| compound | symmetry | system | functional | remark | result | expt. |
|---|---|---|---|---|---|---|
| Mg3CdHg2Se2Te4 | P1 | - | r2SCAN+D3(BJ) | - | formation energy -0.7 eV/atom | - |
| aluminum tin telluride (Al<sub>2</sub>SnTe) | I-42d, no. 122 | - | DFT-LDA | - | elastic Debye temperature 267.8 K | - |
| LaNbO4 | I41/a | - | r2SCAN meta-GGA | without LO-TO splitting | highest zone-center phonon 807 cm-1 | LaNbO4 (monoclinic fergusonite, C2/c): highest zone-centre phonon 803.4 cm⁻¹ (powder, 300 K, Raman spectroscopy) |
| cesium aluminum sulfide (CsAlS<sub>2</sub>) | C2/c, no. 15 | +2.4% strain along [010], no Poisson relaxation | r2SCAN meta-GGA | - | calculated smallest direct gap 4.012 eV | - |
| intermetallic CrMoAu<sub>10</sub> | C2/m, no. 12 | - | HSE06 hybrid DFT | - | formation energy 0.1 eV/atom | - |
| SrAl2S4 | I422 | -0.8% biaxial strain in the (110) plane | r2SCAN meta-GGA | - | static dielectric constant 9 | - |
| AtBa<sub>2</sub>ClH<sub>2</sub> | P4mm, no. 99 | - | r2SCAN meta-GGA | doubtful: the cell and its end members may not have kept one structure | energy of mixing from BaHAt and BaHCl in the P4/nmm structure 26.48 meV/atom | - |
| intermetallic Y<sub>2</sub>ZnAl | P4/mmm, no. 123 | - | r2SCAN meta-GGA | - | resistivity times mean free path, ρλ (in the basal plane) 18.07 10⁻¹⁶ Ω m²; resistivity times mean free path, ρλ (along c) 23.78 10⁻¹⁶ Ω m²; energy relative to the Fm-3m structure -2.70 meV/atom | - |